LDA run on scandium-doped bulk GaN in the graphite-like hexagonal phase (sheets held planar, 50% doping on a cation basis, dopants filling neighboring sheets one by one), σ = 0, Ga24Sc24N48 supercell finished: a-axis length = 3.545 Å, lattice constant c = 4.310 Å
r2SCAN+rVV10 run on rock-salt MgO with 4 Be for Mg in 16 formula units, one quasi-random cell, (001) film at +1% biaxial strain, space group P1, pseudocubic axes a ≤ b (remark: not checked against measurements) finished: unit-cell dimension a = 4.184 Å, length of lattice vector b = 4.192 Å, lattice parameter c = 4.149 Å, V/Z = 18.18 Å³, maximum angular distortion of the unit cell from 90° = 1.5 deg
r2SCAN run on wurtzite Al0.67Sc0.33N co-doped with Si on 4.17% of cation sites and C on 4.17% of anion sites, 0 GPa, Al30Sc16Si2C2N46 quasirandom supercell, single configuration (remark: not checked against measurements) finished: a-axis length = 3.267 Å, lattice constant c = 4.995 Å
r2SCAN+rVV10 run on wurtzite-type Al0.67Sc0.33N substituted with beryllium on 6.25% of the cation sites and compensating nitrogen vacancies on 2.08% of the nitrogen sites, 0 GPa, Al29Sc16Be3N47 quasirandom supercell, single configuration (remark: not checked against measurements) finished: a-axis length = 3.253 Å, lattice constant c = 4.981 Å
LDA run on boron-doped bulk AlN in the graphite-like hexagonal phase (sheets held planar, 25% doping on a cation basis, dopants filling neighboring sheets one by one), σ = 0, Al36B12N48 supercell (remark: not checked against measurements) finished: a-axis length = 3.270 Å, lattice constant c = 3.961 Å
r2SCAN run on D022 Ni3V finished: unit cell dimension a = 3.489 Å, lattice parameter c = 7.132 Å; vs experimental value: a = 3.542, c = 7.173 Å (D022)
PBEsol run on Ge-substituted rutile TiO2 (1 Ge_Ti per 8-f.u. cell), (101) film coherently strained to MoO2, space group P1, axes of the ideal rutile cell (remark: not checked against measurements) finished: unit-cell dimension a = 4.643 Å, length of lattice vector b = 4.846 Å, lattice parameter c = 2.905 Å, V/Z = 32.64 Å³, maximum angular distortion of the unit cell from 90° = 2.6 deg
PBEsol run on gallium-doped Al0.75Sc0.25N, hexagonal BN-like polymorph with planarity enforced, 8.33% cation-site doping, epitaxially strained to the (0001) plane of the wurtzite phase at +1% biaxial strain, single Al32Sc12Ga4N48 SQS (remark: not checked against measurements) finished: a-axis length = 3.261 Å, lattice constant c = 4.448 Å
RPBE run on orthorhombic tantalum boride TaB [#63] finished: unit cell dimension a = 3.3084 Å, length of lattice vector b = 8.7592 Å, lattice parameter c = 3.1794 Å; vs experimental value: a = 3.276, b = 8.669, c = 3.157 Å (diffraction, on the paper's own axes)
r2SCAN run on tetragonal Pt5SbSi [#123] finished: unit cell dimension a = 3.960 Å, lattice parameter c = 7.203 Å
r2SCAN+rVV10 run on the 180° domain wall on (010) in polar orthorhombic (Pca21) Hf0.929La0.036Ta0.036O2, with the tetragonal pattern reversed and the polar layers in register, which is locally Pbca, one random arrangement of 168 sites finished: unit-cell edge a of a single domain = 5.245 Å, lattice constant b (of a single domain) = 5.043 Å, c (single domain) = 5.061 Å
HSE06 run on oxygen-doped wurtzite AlN (12.5% of the anion sites) with 4.17% compensating cation vacancies, σ = 0, Al46N42O6 supercell (remark: not checked against measurements) finished: a-axis length = 3.106 Å, lattice constant c = 4.950 Å
PBEsol run on cubic Rh [#225], at a constant hydrostatic tensile stress of 2 GPa finished: unit cell dimension a = 3.789 Å; vs experimental value: Rh (Fm-3m) at ambient pressure: a = 3.803 Å (296 K, X-ray diffraction)
r2SCAN+rVV10 run on wurtzite GaN with hafnium substituted on 18.8% of cation sites and a compensating cation-vacancy concentration of 6.25% of cation sites, 0 GPa, Ga36Hf9N48 quasirandom supercell, single configuration (remark: not checked against measurements) finished: a-axis length = 3.262 Å, lattice constant c = 5.153 Å
PBEsol run on perovskite BaTiO3 with 6 Sn for Ti in 8 formula units, one quasi-random cell, stress-free, space group P4mm, pseudocubic axes a ≤ b ≤ c (remark: not checked against measurements) finished: unit-cell dimension a = 4.078 Å, length of lattice vector b = 4.078 Å, lattice parameter c = 4.118 Å, V/Z = 68.47 Å³, average cation–anion–cation bond angle between linked octahedra = 178.2 deg
r2SCAN+rVV10 run on (001)-oriented SrTiO3/BaZrO3 perovskite superlattice, 2 and 2 cation planes in turn, stress-free, space group Pc, pseudocubic axes a ≤ b (remark: not checked against measurements) finished: unit-cell dimension a = 4.089 Å, length of lattice vector b = 4.089 Å, lattice parameter c = 4.023 Å, V/Z = 67.25 Å³, average cation–anion–cation bond angle between linked octahedra = 167.3 deg, maximum angular distortion of the unit cell from 90° = 0.3 deg